DFT results

HSE06+D3(BJ) gives AgSbS₂ (Pnma, orthorhombic) a bulk modulus of 47 GPa. hybrid DFT (HSE06) gives Ni₄Nb (I4/m, tetragonal) a lowest optical phonon at the zone centre (negative if imaginary) of 176.3 cm⁻¹. PET-OMat-S (machine-learned potential) gives Sn₂GaCuBa (I4mm, tetragonal) a lowest optical phonon at the zone centre (negative if imaginary) of 68.34 cm⁻¹. DFT (r2SCAN) predicts that SnZnNa₂Se₄ (I4̄2m, tetragonal) has a density of 3.968 g/cm³, a mean distance to the nearest neighbour of 2.578 Å, a lattice constant a of 5.747 Å, a lattice constant c of 13.84 Å and a mean distance from Se to its 4 nearest neighbours of 2.675 Å. DFT (r2SCAN) predicts that ScHfRuCo (F-43m) has a formation energy of -0.5 eV/atom. r²SCAN+D3(BJ)-ATM predicts that Bi₂Sr₃Se₆ (R3̄m, rhombohedral) (uniaxial strain ∥ [11̄00]: -0.5%) has a volume of 30 Å³/atom. DFT (LDA) predicts that Al₃Ni (Pmmm, orthorhombic) has a density of states within about 0.2 eV of the Fermi level of 0.399 states/eV per atom. evGW0@r²SCAN gives 3R-MoSe₂ a theoretical band gap of 1.3 eV. Measurements on MoSe2 (R3m) find an optical gap of 1.54 eV (nanostructure, 1 layer, photoluminescence). hybrid DFT (HSE06) gives GaNi₂Co (P4/mmm, tetragonal) a density of states within about 0.2 eV of the Fermi level of 0.323 states/eV per atom, a spin polarisation near the Fermi level of -18.01 % and a largest spin moment on one atom of 2.064 μB. PET-OMAD-S (machine-learned potential) gives Zn₂MgCu₃Ir₆ (Cmm2, orthorhombic) a transverse speed of sound in a polycrystal of 2.686 km/s and an elastic Debye temperature of 372.0 K. SevenNet-l3i5 (machine-learned potential) gives AlMn₂Ge (I4mm, tetragonal) (uniaxial strain ∥ [110]: -1%) (remark: without LO-TO splitting) a highest zone-center phonon of 424 cm-1. RPA@r²SCAN predicts that NiHfP (P6̄m2, hexagonal) has a formation energy of -1.0 eV/atom. PET-OMat-S (machine-learned potential) gives Al₂GaAuCa (I4mm, tetragonal) a formation energy of -0.6 eV/atom. DFT (r2SCAN) gives SnTi₃ (Pm3̄m, cubic) a density of states within about 0.2 eV of the Fermi level of 1.265 states/eV per atom and a mean Fermi velocity of 2.162 10⁵ m/s. PBEsol+SOC predicts that TiW₄Ta (Cmm2, orthorhombic) has a density of states within about 0.2 eV of the Fermi level of 0.844 states/eV per atom. LAK predicts that TiFeCoSi (F-43m) has a magnetic moment of 0.2 μB/atom. As measured, it has a saturation moment per atom of 0.3108 μB (magnetometry).